DFT results

CaBaTe4 (P4/nbm)
functional: HSE06, of the electrons alone, at long wavelengths
birefringence δ: 0.629
index of refraction: 2.821

Mg2GeO4 (Cmc21)
functional: r2SCAN0, of the electrons alone, at long wavelengths
birefringence δ: 0.048
index of refraction: 1.774
experiment: Mg2GeO4 (Fd-3m): refractive index 1.769 (powder, at 589 nm, grain immersion in white light)

TiNaKO3 (C2/c)
functional: HSE06, of the electrons alone, at long wavelengths
birefringence δ: 0.199
index of refraction: 1.718

Cu2SiSe3 (Cc)
functional: r2SCAN, of the electrons alone, at long wavelengths
birefringence δ: 0.213
index of refraction: 3.194

Ta4Li2O11 (R-3c)
functional: r2SCANh, of the electrons alone, at long wavelengths
birefringence δ: 0.049
index of refraction: 2.107

rutile GeO2
functional: HSE06, of the electrons alone, at long wavelengths
birefringence δ: 0.084
index of refraction: 1.958
experiment: refractive index 2.016 (crystalline, 6-coordinated Ge, at 589 nm, mean over crystal directions if anisotropic); GeO2 (hexagonal, P3121): size of the birefringence 0.04

ZnCa5O6 (C2/m)
functional: r2SCANh, of the electrons alone, at long wavelengths
birefringence δ: 0.003
index of refraction: 1.892

BeZn3Te4 (P-43m)
functional: r2SCAN0, of the electrons alone, at long wavelengths
birefringence δ: 0.000
index of refraction: 2.611

Cu2GaBS4 (I-4)
functional: HSE06, of the electrons alone, at long wavelengths
birefringence δ: 0.013
index of refraction: 2.551

Mg2Ge3O8 (C2/m)
functional: HSE06, of the electrons alone, at long wavelengths
birefringence δ: 0.138
index of refraction: 1.784

Cd2MgSe2S (Cmc21)
functional: r2SCAN, of the electrons alone, at long wavelengths
birefringence δ: 0.018
index of refraction: 2.293

Al2InN3 (Cmc21)
functional: r2SCANh, of the electrons alone, at long wavelengths
birefringence δ: 0.044
index of refraction: 2.202

Mo3Cs2O10 (C2/c)
functional: r2SCANh, of the electrons alone, at long wavelengths
birefringence δ: 0.075
index of refraction: 1.709

Zn2HgMgS4 (I-42m)
functional: r2SCANh, of the electrons alone, at long wavelengths
birefringence δ: 0.019
index of refraction: 2.289

Ga2SeS (P-3m1)
functional: r2SCAN, of the electrons alone, at long wavelengths
birefringence δ: 0.339
index of refraction: 2.517

YCrB2O6 (R-3)
functional: HSE06, on the structure from r2SCAN+U, of the electrons alone, at long wavelengths
birefringence δ: 0.105
index of refraction: 1.867

GaInAg2O4 (P-3m1)
functional: r2SCANh, of the electrons alone, at long wavelengths
birefringence δ: 0.081
index of refraction: 2.233

Ba2PrSbO6 (R-3)
functional: r2SCANh, of the electrons alone, at long wavelengths
birefringence δ: 0.018
index of refraction: 1.965

MoSc2O6 (P42/mnm)
functional: PBE0, of the electrons alone, at long wavelengths
birefringence δ: 0.089
index of refraction: 2.229

GaZn2CuTe4 (I-42m)
functional: HSEsol, of the electrons alone, at long wavelengths
birefringence δ: 0.007
index of refraction: 2.903

Zr2Sr3O7 (I4/mmm)
functional: r2SCANh, of the electrons alone, at long wavelengths
birefringence δ: 0.014
index of refraction: 1.952

Zn3TeS2 (Cc)
functional: r2SCANh, of the electrons alone, at long wavelengths
birefringence δ: 0.014
index of refraction: 2.451

Rb2SbF5 (Cmcm)
functional: HSE06, of the electrons alone, at long wavelengths
birefringence δ: 0.047
index of refraction: 1.476

Nb2Ca2O7 (P21)
functional: r2SCANh, of the electrons alone, at long wavelengths
birefringence δ: 0.103
index of refraction: 2.058
experiment: refractive index 1.97 (single crystal, least principal value)